With rev-vdW-DF2, we obtain for a 2D sheet of δ-GaSe (number of layers: 2) a theoretical lowest direct band-gap energy E_dir of 1.409 eV. When GaSe (P63mc) is measured, the band gap is 2.3 eV (film, 3 layers, 77 K, scanning tunnelling spectroscopy).

With HSEsol, we obtain for a thin (001)-oriented layer of ScSe2 (approximately 10 Å thick, with S on the outermost Se sites) a theoretical lowest direct band-gap energy E_dir of 2.127 eV.